{"formula": "Fe2TeF4", "sg": "I4/mmm, No. 139", "case": "transition: Néel", "xc": "r2SCAN+U fit to orders", "paramagnetic Curie temperature θp by total-energy mapping of magnetic orders [K]": -1002, "magnon bandwidth W from a fit to the energies of magnetic configurations [meV]": 93, "magnon velocity vm by energy-mapping analysis [km/s]": 43.1}
{"formula": "Li5MnN4", "sg": "P-42m, No. 111", "xc": "HSE", "theoretical minimum direct band gap [eV]": 1.15}
{"formula": "K2SrSn4", "sg": "Cmcm, No. 63", "xc": "GGA-PBE", "volume [Å³/atom]": 46}
{"formula": "Cs3Mo2Br9", "sg": "P-3m1, No. 164", "xc": "r2SCAN+rVV10", "volume [Å³/atom]": 33, "experiment": "Cs3Mo2Br9 (P63/mmc): volume = 33.06 Å³/atom (diffraction)"}
{"formula": "RbInW2O8", "sg": "P-3m1, No. 164", "xc": "HSE", "volume [Å³/atom]": 19, "experiment": "volume = 18.70 Å³/atom (diffraction)"}
{"formula": "RbNpO3", "sg": "Pm-3m, No. 221", "xc": "r²SCAN", "theoretical minimum direct band gap [eV]": 0.90}
{"formula": "NbV2O6", "sg": "Pmn2_1, No. 31", "xc": "PBE+U", "volume [Å³/atom]": 11}
{"formula": "rocksalt NpSe", "xc": "r2SCAN+rVV10", "volume [Å³/atom]": 25}
{"formula": "PtSiS", "sg": "Pca2_1, No. 29", "xc": "r2SCAN+rVV10", "magnetic moment [μB per atom]": 0.0}
{"formula": "LiClO4·H2O", "sg": "P1, No. 1", "xc": "r2SCAN+rVV10", "formation energy from the elements [eV/atom]": -0.8, "experiment": "LiClO4(H2O)1 (phase not stated): formation enthalpy = -166.6 kcal/mol, or -0.8027 eV/atom (298 K)"}
{"formula": "Rb2ZrO3", "sg": "P-62m, No. 189", "xc": "r2SCAN+rVV10", "volume [Å³/atom]": 17}
{"formula": "Sn16ICl8F55", "sg": "Pm, No. 6", "xc": "r2SCAN+rVV10", "shear modulus [GPa]": 22, "Young's modulus E [GPa]": 53}
{"formula": "BiMn7O12", "sg": "Im-3, No. 204", "xc": "r²SCAN", "largest site-resolved magnetic moment [μB]": 3.40, "μ_0M_s [T]": 1.58, "modulus of the electron spin polarization P(EF) [%]": 100, "energetic preference for ferromagnetism over the lowest-lying alternative ordering [meV per magnetic atom]": 6}
{"formula": "Ra2AgReO6", "sg": "Fm-3m, No. 225", "xc": "HSE", "theoretical minimum direct band gap [eV]": 2.62}
{"formula": "LuHfNbO6", "sg": "Pc, No. 7", "xc": "HSE", "formation energy from the elements [eV/atom]": -3.3}
{"formula": "K3As7", "sg": "P-1", "xc": "r2SCAN+rVV10", "formation energy from the elements [eV/atom]": -0.4}
{"formula": "Y(BH4)Br2", "sg": "I222, No. 23", "case": "gap: G0W0, wavelength: 589, thickness: 500", "xc": "r2SCAN+rVV10", "theoretical Kane parameter Ep for the transition across the lowest direct bandgap [eV]": 0.06}
{"formula": "V2FeBeP2", "sg": "P-4m2, No. 115", "xc": "r2SCAN+rVV10", "ρ_calc [g cm⁻³]": 5.80, "energy above the convex hull of competing phases [meV/atom]": 34, "atomization energy per atom [eV/atom]": 4.97, "electronic density of states at the Fermi level N(EF) [per eV per atom]": 0.40}
{"formula": "RbNaCdTe2", "sg": "I-4m2", "xc": "PBEsol, Reuss's bound at 300 K", "Reuss-averaged bulk modulus at room temperature (PBEsol) [GPa]": 15.4}
{"formula": "Fr7Fe2Cl11", "sg": "C2/m", "xc": "r2SCAN+U+rVV10", "ρ_calc [g cm⁻³]": 5.17}
{"formula": "GdSi3", "sg": "Pm-3m, No. 221", "xc": "r²SCAN", "largest site-resolved magnetic moment [μB]": 7.00, "μ_0M_s [T]": 0.00, "modulus of the electron spin polarization P(EF) [%]": 0.0, "energetic preference for ferromagnetism over the lowest-lying alternative ordering [meV per magnetic atom]": -26}
{"formula": "Rb2LiAlF6", "sg": "R3, No. 146", "xc": "r²SCAN", "ρ_calc [g cm⁻³]": 3.24, "energy above the convex hull of competing phases [meV/atom]": 134, "atomization energy per atom [eV/atom]": 4.52}
{"formula": "CsBaBr3", "sg": "Cmcm, No. 63", "xc": "GGA-PBE", "magnetic moment [μB per atom]": 0.0}
{"formula": "BaV2H6", "sg": "Fd-3m, No. 227", "case": "double counting: following, kelvin: 600", "xc": "PBEsol+DMFT at 600 K", "magnetic-ion share of the DMFT DOS at the gap edge where that share is smaller (0 if gapless or if a wide band sets the gap) [%]": 81}
{"formula": "BiAuSCl2", "sg": "Cmcm", "case": "no spin", "xc": "HSE06+D3", "theoretical minimum direct band gap [eV]": 2.26, "ρ_calc [g cm⁻³]": 7.23}
{"formula": "Rb3AgO2", "sg": "C2/c, No. 15", "xc": "HSE", "theoretical minimum direct band gap [eV]": 2.50}
{"formula": "Bi2CoO5", "sg": "Cmc2_1, No. 36", "xc": "r2SCAN+U", "theoretical Eg [eV]": 1.1}
{"formula": "RbHoS2", "sg": "R-3m", "xc": "r2SCAN+rVV10", "formation energy from the elements [eV/atom]": -2.2}
{"formula": "VFe2", "sg": "I4/mmm", "xc": "r²SCAN", "magnetic moment [μB per atom]": 1.1}
{"formula": "ZrIr", "sg": "Pnma", "xc": "r²SCAN", "bulk elastic modulus [GPa]": 188}
{"formula": "FeMo3S4", "sg": "P-1, No. 2", "xc": "r²SCAN", "maximum spin polarization of the current over all directions [%]": 0.0, "maximum altermagnetic spin splitting [eV]": 0.00, "average AM spin splitting [eV]": 0.000}
{"formula": "CsNaCdO2", "sg": "C2/c, No. 15", "xc": "r²SCAN", "formation energy from the elements [eV/atom]": -1.3}